With r²SCAN+D3(BJ), we obtain for AlBAsSb (11-20) [R3m] (5.8 Å film) a workfunction of 5.13 eV.

Calculations on an atomically thin sheet of 4Ha-NbSe2 (4 layers) with LDA+SOC yield a workfunction of 5.86 eV. In experiments on NbSe2 (P63/mmc), the work function is 5.9 eV.

With DFT-LDA, we obtain for Al2CuNi (110) [P4/mmm] (6.2 Å film) a workfunction of 4.71 eV.

Calculations on Ti2FeS4 (001) [C2/m] (10.0 Å film) with r2SCAN meta-GGA (remark: doubtful) yield a workfunction of 5.06 eV.

Calculations on a (010) thin film of SnSiO4 (about 10 Å thick ({110} on the underlying tetragonal axes), with Se for the outermost O) with DFT (PBEsol) yield a workfunction of 5.25 eV.

With DFT (PBEsol), we obtain for NiBe3 (100) [I4/mmm] (7.8 Å film) a workfunction of 4.66 eV.

Calculations on the (110) surface of rock-salt ZrN [Fm-3m] (11.4 Å film) with DFT (PBEsol) yield a workfunction of 2.93 eV. Experiment gives ZrN (Fm-3m) a work function of 3.9 eV.

With DFT (PBEsol), we obtain for the (11-20) surface of CuZnO2 [P3m1] (9.6 Å film) a workfunction of 5.69 eV.